Calculated properties

Calculations on Na2WO4 in Fd-3m with BLYP yield a unit-cell edge length a of 9.314 Å. Measurements on it find a = 9.108 Å (spinel).

Calculations on HgF2 in Fm-3m with PBE+D3 yield a unit-cell edge length a of 5.607 Å. In the lab, it shows a = 5.537 Å.

With vdW-DF-cx, we obtain for LiCu3TiS4 in P-43m a formation energy of -0.86 eV per atom.

With G0W0 and the Wannier-Mott model, for the lowest exciton, which may be dark or indirect, we obtain for monoclinic gallium telluride in C2/m (cell and ions relaxed in r2SCAN+rVV10) (remark: with the binding by the Wannier–Mott model) a calculated optical band gap of 1.90 eV. Experiment gives it a band gap of 1.8 eV (layered, 0 K).

Calculations on Pr2Te4O11 in C2/c with r2SCAN+D4 yield a formation energy of -1.99 eV per atom.

Calculations on NiSO4 (nickel(II) sulfate) in Cmcm (geometry optimized at the r²SCAN+U level) with RPA (remark: from ferromagnetic fcc Ni and O₂ molecules) yield a formation energy of -1.37 eV per atom. In the lab, NiSO4 (Cmcm) shows a formation enthalpy of -213 kcal/mol (298 K, dissociation pressure).

Calculations on rhombohedral arsenic with optB86b-vdW, Reuss's bound, as under hydrostatic pressure yield a B0 of 41 GPa. Experimentally, it has a bulk modulus of 41.2 GPa (single crystal, single-crystal X-ray diffraction in helium at room temperature).

With HSE06+D3, we obtain for Co3O4 in Fd-3m (remark: D3 may have made this false) a B0 of 243 GPa. As measured, Co3O4 (Fd-3m) has a bulk modulus of 190.5 GPa (polycrystal, 295 K, resonant ultrasound spectroscopy).

With optB86b-vdW, we obtain for K2Mn(SO4)2·2H2O in P-1 (remark: in its own antiferromagnetic order) a net magnetization of 0.00 μB/atom.

With r2SCAN, harmonic, we obtain for zircon-type lutetium orthovanadate (remark: without LO-TO splitting) a highest phonon wavenumber at q = 0 (without LO–TO splitting) of 922 cm⁻¹. Experiment gives it a highest zone-centre phonon of 901 cm⁻¹ (Raman).

Calculations on rhombohedral Bi2Te3 in R-3m with LDA yield a B0 of 41 GPa. In experiments on it, the bulk modulus is 28.1 GPa (powder, equation-of-state fit below 3.2 GPa).

Calculations on omeiite (OsAs2) in Pnnm with HSE06 yield a unit-cell edge length a of 5.399 Å and a lattice parameter c of 3.012 Å. In experiments on it, a = 5.412, b = 6.19, c = 3.013 Å (diffraction, on the paper's own axes).